Calculated properties

We ran HSEsol on trigonal ordered WS0.75Se1.25 (space group P3m1, trigonal) (P3m1 ordering, 10% unlike pairs) and found that its calculated Eg is 1.23 eV.
We ran HSE06@PBE on LuSi2NbO8 (space group I-4m2) (-3% biaxial strain in the (001) plane) and found that its calculated Eg is 5.10 eV.
Experimentally, MnCr2O4 (Fd-3m) has a band gap of 2.5 eV (single crystal, 10 K, optical conductivity onset from reflectivity). We ran DFT-HSE06 on MnCr2O4 (space group Fd-3m) and found that its calculated Eg is 3.71 eV.
We ran DFT-r2SCAN on ScGaO3 (space group C2/m) (on the lattice of LuGaO3) and found that its calculated Eg is 3.58 eV.
We ran LAK on orthorhombic TiHf2CN2 (space group Imm2, orthorhombic) (biaxially strained by +1.5% in the (001) plane) and found that its calculated Eg is 0.00 eV.
When tetragonal ordered Hf0.75Zr0.25O2 (space group P-4m2, tetragonal) (+1.5% equibiaxial strain in (100), other strain components zero) is calculated with PBE0@PBE, the calculated Eg is 7.08 eV.
In the lab, Ge0.9Sn0.1 (alloy, Fd-3m) shows a smallest direct gap of 0.53 eV (film, 59 nm, 82 K, photovoltage spectroscopy). We ran GFN1-xTB (tight binding) on SnGe9 (space group Imm2) (+2.25% uniaxial strain along [100], other dimensions held) (remark: doubtful: so small a gap may close between the k-points) and found that its calculated Eg is 0.02 eV.
When LuRuB (space group P-62m) is calculated with DFT-PBEsol, the calculated Eg is 0.00 eV.
We ran DFT-PBEsol on monoclinic AlSc2YN4 (space group P2/m, monoclinic) (-1.5% [010] uniaxial strain) and found that its calculated Eg is 0.17 eV.
We ran DFT-PBE on hexagonal Sc2MgSiO6 (space group P-6m2, hexagonal) and found that its calculated Eg is 2.12 eV.
We ran TPSS on trigonal Ir3Ru4 (space group P3m1, trigonal) and found that its calculated Eg is 0.00 eV.
We ran DFT-r2SCAN on rhombohedral ordered Sn0.5Ge0.5Se (space group R-3m, rhombohedral) (biaxially strained by +0.5% in the (0001) plane) and found that its calculated Eg is 0.00 eV.